DFT results

formula & symmetry & system & method & remark & result & measured \\
\hline
LaAuSO2 & P2_1 & - & HSE12 & - & calculated band gap 2.69 eV & - \\
GeSn2C3 & P3m1 & - & MACE-MPA-0 (machine-learned potential) & - & elastic constant C44 51.27 GPa; Poisson's ratio (Hill average) 0.330; Vickers hardness (empirical estimate) 9.146 GPa; longitudinal speed of sound in a polycrystal 6.076 km/s; transverse speed of sound in a polycrystal 3.063 km/s; elastic Debye temperature 416.1 K & - \\
KLiIn2Se4 & I-4 & - & PBEsol & - & static dielectric constant 10.2 & - \\
Sc3CuO6 & P-1 & constrained to the Gd3CuO6 lattice & TM & - & calculated smallest direct gap 0.803 eV & - \\
Cs2PtF4Cl2 & I4/mmm & +2% strain applied along the [001] axis & PBEsol & - & volume 23.1 Å³ per atom & - \\
Nb2W3C2N3 & P-6m2 & - & SCAN & - & formation energy -0.50 eV per atom & - \\
ZnWN2 & P63mc & - & HSE06 & - & formation energy -0.32 eV per atom & - \\
HfTiSe2Te2 & P2/m & - & r2SCAN+D3(BJ) & without LO-TO splitting & highest zone-center phonon frequency 252 cm⁻¹ & - \\
AgAuZnCl4 & I-4 & - & PBEsol & - & mean electron effective mass 0.33 electron masses & - \\
MnRhTe & F-43m & - & PBEsol & - & net magnetic moment 1.33 μB per atom & - \\
Sc4GeO8 & C2/m & - & r2SCAN+D3(BJ) & doubtful & hole mass (harmonic mean over directions) 6.701 m_e & - \\
Ta5MoSi2 & P-4m2 & - & HSE06 & - & calculated band gap 0.00 eV & - \\
dehydroxylated pyrophyllite (Al2Si4O11) & - & (001) in-plane biaxial strain of +2.25% & r2SCAN+D3(BJ) & - & lowest optical phonon at the zone centre (negative if imaginary) 95.42 cm⁻¹ & - \\
CdZnGe & Cmcm & - & HISS & doubtful: the cell's symmetry or starting geometry may have kept it from a lower structure & density of states within about 0.2 eV of the Fermi level 0.245 states/eV per atom & - \\
NbRh & P4/mmm & (100) in-plane biaxial strain of +0.8% & r2SCAN & - & lattice constant c 3.881 Å; density 10.30 g/cm³; mean distance to the nearest neighbour 2.799 Å; shortest distance from Rh to its first shell of neighbours 2.799 Å; longest distance from Rh to its first shell of neighbours 2.872 Å; strain normal to the (100) plane -0.629 % & unstrained NbRh (P4/mmm): a = 2.842, c = 3.809 Å (diffraction) \\
Ga2SbBi & P-4m2 & constrained to the In2SbBi lattice & PBEsol & - & density of states within about 0.2 eV of the Fermi level 0.129 states/eV per atom & - \\